First-principles data

crystal, symmetry, system, functional, remark, highest Γ-point phonon frequency [cm⁻¹], experimental value
Hf2SnS6, P-3m1, external pressure of 1 GPa, rVV10, without LO-TO splitting, 344, -
NbGa, Cmmm, -, WC, without LO-TO splitting, 261, -
IrIn6, P4/mmm, -, HSE06, without LO-TO splitting, 158, -
Pd2Cd3, P-3m1, -, r2SCAN, without LO-TO splitting, 178, -
SrPdF6, Fm-3m, -, r2SCAN, without LO-TO splitting, 620, -
Ti2Ru2CN, Imm2, -, PBEsol, without LO-TO splitting, 711, -
dizinc titanate, P-3m1, -, PBEsol, without LO-TO splitting, 743, "Zn2TiO4 (alloy, Fd-3m): highest zone-centre phonon 721 cm⁻¹ (295 K, polarized Raman)"
hcp cobalt metal, P6_3/mmc, uniaxial strain ∥ [1-100]: +2%, r2SCAN, doubtful: the result may have an error that comes from the set-up or the analysis; without LO-TO splitting, 136, -